ordered In0.5Ga0.25Al0.25N [Pm], strained +5.4% in shear between [001] and [010] by PET-OMAD-S+D3(BJ) (machine-learned potential) => strain-induced change in total energy 7.543 meV/atom, shear stress 3.548 GPa
ordered GaTe0.5Se0.5 [R3m], (0001)-plane biaxial strain: -1.5% by r²SCAN+rVV10 => strain-induced change in total energy 4.197 meV/atom, average in-plane normal stress (+ tensile, − compressive) -1.681 GPa
orthorhombic copper(II) selenide, (001)-plane biaxial strain: -0.8% by PBEsol => mean density of states in a window of roughly ±0.4 eV centred on EF 0.338 states/eV per atom, strain-induced change in total energy 2.063 meV/atom
hafnium diselenide (HfSe2), free-standing 2D crystal by r²SCAN => conduction band minimum below the vacuum level 4.90 eV
Ir2PtCuAl8 [C222], uniaxial strain ∥ [001]: +2.4% by PBEsol => a-axis lattice constant 5.207 Å, lattice constant b 8.363 Å, c 8.644 Å, mass density 7.579 g/cc, ⟨dNN⟩ 2.587 Å, shortest Pt nearest-neighbour distance 2.580 Å
HfMoN2 [P-6m2] by MACE-MPA-0 (machine-learned potential) => stiffness matrix element C44 102.2 GPa, νH 0.305, longitudinal wave speed cL in a polycrystal 6.270 km/s, transverse acoustic velocity vT in polycrystalline form 3.320 km/s, θD from the mean sound velocity 496.2 K
Fe2Ni2N [Cmmm] by PBEsol => heat of formation -0.02 eV/atom
H3TeCCl3 [P2_1/c], uniaxial strain ∥ [010]: -2% by rev-vdW-DF2 => average volume per atom 18.4 Å³ per atom [observed: unstrained H3TeCCl3 (P21/c): volume 18.84 Å³/atom (diffraction)]
Ga2Sb3P3As2 [Imm2] by PBE => mass density 4.763 g/cc, ⟨dNN⟩ 2.490 Å, a-axis lattice constant 3.874 Å, lattice constant b 25.95 Å, c 5.184 Å, average distance from the Sb site to its 4 nearest neighbors 2.829 Å
CdVO3 [P4mm] by PBE => mean density of states in a window of roughly ±0.2 eV centred on EF 0.468 states/eV per atom, largest single-site spin moment (m_max) 0.642 μB
WSSe [P-3m1], +1.5% uniaxial strain along [11-20] by optB88-vdW => strain-induced change in total energy 2.697 meV/atom, longitudinal stress in uniaxial tension (+) or compression (−) 2.818 GPa
AgCd2CCl [Pmm2], atomic ordering with Pmm2 symmetry by r²SCAN => relative energy vs. P4mm ordering 1.628 meV/atom
δ-WN [P-6m2], +3.6% uniaxial strain along [1-100] by PBEsol => mean density of states in a window of roughly ±0.2 eV centred on EF 0.509 states/eV per atom, mean Fermi velocity ⟨vF⟩ 6.988 10⁵ m/s, longitudinal stress in uniaxial tension (+) or compression (−) 18.22 GPa
GeBi2Te4, free-standing 2D crystal, uniaxial strain εyy = +1.6%, y in-plane and ⊥ shortest lattice vector by PW91 => IP 5.08 eV
rock-salt PbTe [Fm-3m] by LDA => compression modulus 49 GPa [observed: bulk modulus 39.8 GPa]
Bi2Ga2Al2S9 [Pbam] by PBE+D3(BJ) (remark: doubtful: it includes the strain energy of another functional's geometry) => heat of formation -0.72 eV/atom
ordered Sr0.5Ca0.5TiO3 [I-42m], (001)-plane biaxial strain: -0.8% by rigid-ion Morse (force field) => strain-induced change in total energy 1.215 meV/atom, average in-plane normal stress (+ tensile, − compressive) -2.089 GPa
ScIn4AlN6 [Cm], uniaxial strain ∥ [100]: -1% by PBE => theoretical band gap 0.78 eV
bismuth oxyselenide (Bi2O2Se) [I4/mmm] by PBEsol+D3(BJ) => average volume per atom 18.0 Å³ per atom [observed: volume 18.49 Å³/atom (diffraction)]
TaMnRuAl [F-43m] by SevenNet-0 (machine-learned potential) => heat of formation -0.55 eV/atom
Al6P5As [Cm] by MACE-MPA-0 (machine-learned potential) => min. optical phonon freq. at Γ (imag. as negative) 71.11 cm⁻¹
InNbO4 [Cmmm], +1.2% biaxial strain in the (010) plane by PBEsol => strain-induced change in total energy 5.613 meV/atom, average in-plane normal stress (+ tensile, − compressive) 6.264 GPa
CdSnSbBi [R3m] by r²SCAN => theoretical band gap 0.00 eV
Sr2SnS4 [Ama2], uniaxial strain ∥ [100]: -2% by PBEsol => average volume per atom 26.1 Å³ per atom [observed: unstrained Sr2SnS4 (Ama2): volume 26.61 Å³/atom (diffraction)]